DFT results

wurtzite ZnO (space group P63mc) was studied in PBEsol (remark: doubtful), where its one-third of the trace of the high-frequency dielectric tensor equals 5.633. In experiments on it, the electronic permittivity is 3.75 (wurtzite).

Within PBEsol, BeCd₂MgSe₄ (space group #25) is found to have a hole effective mass mh* harmonically averaged over directions of 0.286 mₑ.

Within PBEsol, Ca₂BiNbO₆ (space group #87) (on the lattice of Sr2BiNbO6) is found to have an effective mass of electrons of 0.62 mₑ.

Within AM05, GeSi₃O₈ (space group #5) (+1.2% uniaxial strain along [010]) is found to have a total energy per atom referenced to zero strain of 0.304 meV atom⁻¹ and an applied uniaxial stress (σ > 0 for tension) of 0.589 GPa.

Li₂MnVF₇ (space group #74) was studied in PBE+U, where its a-axis lattice constant equals 7.653 Å, its b equals 10.62 Å and its c-axis lattice parameter equals 7.088 Å.

Within PBE, TaNbV₃Mn (space group #160) (+1% biaxial strain in the (0001) plane) is found to have an average volume per atom of 15 Å^3/atom.

In₂Al₄AsPSb₄ (space group #156) (+2.25% shear strain between [1-100] and [11-20]) was studied in r2SCAN (remark: doubtful: it includes the strain energy of another functional's geometry), where its total energy per atom referenced to zero strain equals 1.187 meV atom⁻¹.

HfS₂ (space group #194) was studied in PBE (remark: doubtful), where its N(E) within ~0.2 eV of EF equals 0.112 states/eV per atom.

Zr3TiN2 (space group Imma) (Imm2 order) was studied in WC (remark: doubtful: it includes the strain energy of another functional's geometry), where its enthalpy of formation equals -1.4 eV atom⁻¹.

NaLaRu₂O₆ (space group #123) was studied in PBEsol, where its enthalpy of formation equals -1.8 eV atom⁻¹.

Y₂TaNbO₈ (space group #5) (-1.2% uniaxial strain along [100]) was studied in PBEsol, where its a-axis lattice constant equals 6.876 Å, its b equals 10.93 Å, its c-axis lattice parameter equals 5.032 Å, its ρ_calc equals 6.669 g/cm³, its average nearest-neighbor distance equals 1.958 Å and its shortest bond length from Nb to its first coordination sphere equals 1.849 Å.

Within PBEsol, WTiO4 (space group Cmmm) (+1.5% biaxial strain in the (001) plane) is found to have a largest Ti–ligand distance in the first coordination shell of 2.022 Å and a strain perpendicular to the (001) plane of -1.231 %.

Within LDA, NaLaTi₂O₆ (space group #121) (remark: doubtful: it includes the strain energy of another functional's geometry) is found to have an enthalpy of formation of -3.4 eV atom⁻¹.

Within SCAN, TaWN₂ (space group #44) (remark: doubtful: it includes the strain energy of another functional's geometry) is found to have an enthalpy of formation of -0.7 eV atom⁻¹.

MgZnTe₂ (space group #156) (+3% biaxial strain in the (11-20) plane) was studied in CHGNet 0.3.0 (machine-learned potential), where its total energy per atom referenced to zero strain equals 7.075 meV atom⁻¹ and its mean in-plane stress (negative in compression) equals 1.261 GPa.

Within PBE, Li2PbTiO4 (space group I-4m2) (at 6 GPa) is found to have a volume strain εV of -4.901 %.

AlB5N6 (space group R32) (+2% biaxial strain in the (0001) plane, other dimensions held) was studied in PBE+D3(BJ), where its average nearest-neighbor distance equals 1.516 Å, its shortest bond length from Al to its first coordination sphere equals 1.764 Å and its largest Al–ligand distance in the first coordination shell equals 1.764 Å.

Al₂AsSb (space group #160) was studied in optB88-vdW (remark: without LO-TO splitting), where its top zone-centre optical mode equals 346 cm-1.

Within r2SCAN, Cs₂SrV₄O₁₂ (space group #123) (+3% uniaxial strain along [001], other dimensions held) is found to have an effective mass of electrons of 2.45 mₑ.

Within PBE0@PBE, HfGeSi₂O₈ (space group #119) (-1.6% biaxial strain in the (001) plane) is found to have a calculated direct gap Eg,dir of 3.792 eV.

CdZnCl2Br2 (space group Cm) (+1% biaxial strain in the (100) plane) was studied in LDA, where its effective mass of electrons equals 0.29 mₑ.

Within GFN1-xTB (tight binding), NbW₂ReS₈ (space group #25) (+1.6% uniaxial strain along [001], other dimensions held) (remark: doubtful: it relaxed to a cell whose proportions differ from the given one's by over 8%) is found to have a hole effective mass mh* harmonically averaged over directions of 0.650 mₑ, a total energy per atom referenced to zero strain of 2.129 meV atom⁻¹ and an applied uniaxial stress (σ > 0 for tension) of 2.528 GPa.

Within MACE-MPA-0 (machine-learned potential), SnGeSi₂O₈ (space group #6) (-1% biaxial strain in the (001) plane) is found to have an average volume per atom of 9 Å^3/atom.

Ga3Al2PSb4 (space group Imm2) was studied in PBEsol, where its ρ_calc equals 4.809 g/cm³, its average nearest-neighbor distance equals 2.578 Å, its a-axis lattice constant equals 4.244 Å, its b equals 4.249 Å, its c-axis lattice parameter equals 29.91 Å and its P-site bond length averaged over the 4 nearest neighbours equals 2.459 Å.

Within PBEsol, ZrTi3Si3Ge (space group Pm) is found to have an average volume per atom of 16 Å^3/atom.

Within PBE, a free-standing 2D crystal of SnZnSSe (remark: doubtful: it relaxed to a cell whose proportions differ from the given one's by over 8%) is found to have an ionization energy of 5.3 eV.

Within PW91, PbAl₂ZrO₆ (space group #123) is found to have an average volume per atom of 10 Å^3/atom.

Within PBE, Ca₂Bi (space group #139) is found to have an average volume per atom of 34 Å^3/atom. As measured, it has a volume of 30.71 Å³/atom (diffraction).

Within r2SCAN, Fe₃Ni₃Se₈ (space group #12) is found to have a calculated VBM–CBM gap of 0.0 eV.

Ga₃Al₂Sb₃Bi₂ (space group #160) (-2% biaxial strain in the (0001) plane) was studied in PBEsol, where its strain perpendicular to the (0001) plane equals 1.067 %.

SnGe (space group #186) (+0.8% uniaxial strain along [11-20]) was studied in PBE, where its total energy per atom referenced to zero strain equals 0.443 meV atom⁻¹ and its applied uniaxial stress (σ > 0 for tension) equals 0.610 GPa.

ZrTaC2 (space group R-3m) (+2% uniaxial strain along [0001], other dimensions held) was studied in PBE, where its calculated VBM–CBM gap equals 0.0 eV.